Comparing methods with experiment: lattice constant c

hcp Ru (P63/mmc): calculated: HSE 4.232 Å; GGA-PBE 4.291 Å; LDA 4.222 Å | experiment: 4.279 Å (293 K, graphical extrapolation from 303 K, X-ray diffraction); 4.281 Å (single crystal, 293 K, X-ray diffraction); 4.28 Å (powder, 293 K, X-ray diffraction); 4.282 Å (hcp, 298 K)
hexagonal Mn3Sn (P63/mmc): calculated: r²SCAN 4.602 Å | experiment: 4.52 Å (Ni3Sn (D0_19) type, single-phase alloy near 21.4 at.% Sn, X-ray diffraction); 4.53 Å (diffraction); 4.537 Å (Ni3Sn (D0_19) type, Sn-saturated at 475-635 C, X-ray diffraction); 4.531 Å (Powder XRD of crushed crystals)
BaPbF6 (R-3m): calculated: r²SCAN 7.589 Å; HSE 7.65 Å; GGA-PBEsol 7.576 Å | experiment: 7.53 Å (diffraction)
CoRe2O8 (P-3m1): calculated: r2SCAN+rVV10 5.888 Å | experiment: 6.12 Å (trigonal)
BaMnO3 (P63mc): calculated: LAK 4.864 Å; GGA-PBEsol 4.862 Å; RPBE 4.913 Å | experiment: 4.816 Å (powder X-ray diffraction)
YRh2Ge2 (I4/mmm): calculated: r²SCAN 10.3 Å; GGA-PBEsol 10.26 Å | experiment: 10.207 Å (diffraction)
ScCr6Ge6 (P6/mmm): calculated: GGA-PBE 8.276 Å; r²SCAN 8.215 Å | experiment: 8.229 Å (HfFe6Ge6 type)
VS2 (P-3m1): calculated: rev-vdW-DF2 5.759 Å; PBE+D3(BJ) 5.608 Å | experiment: 5.75 Å; 5.755 Å (octahedral coordination); 5.66 Å (octahedral, metal-rich sample); 5.709 Å (powder, 5 K, synchrotron X-ray diffraction)
Ca2SnGe2 (P4/mbm): calculated: r²SCAN 4.47 Å | experiment: 4.456 Å (diffraction structure refinement)
Ti4CrBi2 (I4/mcm): calculated: GGA-PBE 5.099 Å | experiment: 5.067 Å (X-ray diffraction)
Sm4Co3Ga16 (P4/mmm): calculated: GGA-PBE 11.27 Å | experiment: 11.149 Å (single crystal, single-crystal X-ray diffraction)
BaAu3Si (P4/nmm): calculated: r²SCAN 5.24 Å | experiment: 5.305 Å (single crystal, single-crystal X-ray diffraction)